formula; space group; observed; theory; result
T2-Nb5SiB2; -; -; r2SCAN; average volume per atom 14.2 A^3/atom
Ca2CuO2Cl2; I4/mmm, no. 139; Néel temperature 247 K (by neutron diffraction, on a single crystal); r2SCAN linear response, Monte Carlo; linear-response Néel temperature TN 237 K